DFT results

Ba4AlFeNb2O12 (space group #38), +1.5% uniaxial strain parallel to [010] by PBE → lattice parameter a 8.193 Å, b 8.203 Å, lattice parameter c 8.119 Å, crystal density 6.147 g/cm3, mean nearest-neighbour (NN) spacing 2.127 Å, shortest Ba nearest-neighbour distance 2.743 Å
rutile germanium dioxide, +0.75% uniaxial strain parallel to [110] by HSE06+D3(BJ) → calculated E_g (direct) 3.025 eV; vs experimental value: unstrained GeO2 (rutile, P42/mnm): band gap = 4.68 eV (10 K, optical absorption)
InSbPAs (space group #25) by PBE → atomic volume 24.5 Å³ per atom
CoCu (space group R-3m), at 12 GPa by PBE → density of states at the Fermi level 0.968 states/eV per atom, mean Fermi speed 3.622 10⁵ m/s, spin polarisation in the vicinity of the Fermi level -64.32 %, highest spin magnetic moment among all atomic sites 1.527 μ_B
Hf3N2O3 (space group #63), -1.5% uniaxial strain parallel to [100] by vdW-DF-cx → electron effective mass 0.85 m_e
SiSn (space group #216) by MS2 → electron effective mass 0.27 m_e
BaZrSb6 (space group C2/m), +2.4% biaxial strain in the (001) plane by PET-MAD-S 1.6 (machine-learned potential) → strain energy 6.025 meV atom⁻¹, mean biaxial stress (tension positive) 1.246 GPa
ZnTe (zinc telluride), isolated sheet by PBE → E_vac − E_CBM 4.40 eV
HfS2 (hafnium disulfide), isolated sheet, lattice fixed to that of HfSe2 by rVV10 → ionization energy 6.78 eV
zinc-blende gallium nitride (space group #216) by LDA → incompressibility 202 GPa; vs experimental value: GaN (P63mc): bulk modulus = 200 GPa (recommended rounded value)
tungsten molybdenum sulfide (WMo3S8) (space group #25), [100], [010] shear strain component = +1.8% by LDA → calculated E_g 0.71 eV
RhNiAl2 (space group P4/mmm) by PBEsol → E_f -0.87 eV atom⁻¹
scandium aluminum nitride (ScAlN2) (space group #59) by MS2 → calculated E_g (direct) 1.203 eV
lanthanum manganese iron silicide (La4Mn3FeSi4) (space group #25) by WC → net spin moment 0.45 Bohr magnetons per atom
Mg4Cd4S5Se3 (space group #160) by PBE → directional harmonic mean hole mass ⟨1/m_h*⟩⁻¹ 0.449 m_e
intermetallic Ag2CuSn (space group #25) by PET-OMAD-S (machine-learned potential) → arithmetic mean of the Voigt and Reuss shear moduli 32.80 GPa, Young's modulus (Voigt–Reuss–Hill average) 88.85 GPa
TaNbO5 (space group Pmm2) by PBE → calculated E_g (direct) 2.620 eV
SnSi4C5 (space group #156), at 1.5 gigapascals by GW (G0W0 from PBE) → calculated E_g 1.30 eV
intermetallic Co2PtCuAl2 (space group #115) by EAM (force field) (remark: doubtful: it relaxed to a cell whose proportions differ from the given one's by over 8%) → atomic volume 15.5 Å³ per atom
WS3 (tungsten trisulfide) (space group #221) by r²SCAN → electronic density of states near the Fermi level (within about 0.2 eV) 0.610 states/eV per atom, mean Fermi speed 5.369 10⁵ m/s, arithmetic mean of the Voigt and Reuss shear moduli 43.71 GPa, Young's modulus (Voigt–Reuss–Hill average) 114.7 GPa, second-order elastic constant C11 228.9 GPa, second-order elastic constant C12 38.00 GPa
tantalum vanadium molybdenum carbide (TaVMoC2) (space group #160), +4.5% uniaxial strain parallel to [1-100] by r²SCAN → lattice parameter a 3.146 Å, lattice parameter c 21.05 Å, crystal density 9.956 g/cm3, mean nearest-neighbour (NN) spacing 2.114 Å, shortest V nearest-neighbour distance 2.135 Å, distance from vanadium to the furthest atom in its first coordination sphere 2.200 Å
intermetallic Hf2PtNiSn2 (space group #160) by MS2 → calculated E_g 0.58 eV
NiPS3 (nickel phosphorus trisulfide) (space group #12), +1.2% uniaxial strain parallel to [010] by LDA (remark: not the ground state) → electronic density of states near the Fermi level (within about 0.2 eV) 0.628 states/eV per atom, highest spin magnetic moment among all atomic sites 0.000 μ_B; vs experimental value: unstrained NiPS3 (monoclinic layered honeycomb, C2/m): ordered moment = 1.05 μB (for Ni, quoted from earlier experiment)
tetrataenite (NiFe), (001) biaxial strain, ε_∥ = +2%, ε_⊥ = 0 by PBE → net spin moment 1.70 Bohr magnetons per atom; vs experimental value: unstrained Fe0.5Ni0.5 (alloy, Fm-3m): saturation moment per atom = 1.69 μB (experimental value quoted from Swartzendruber et al.)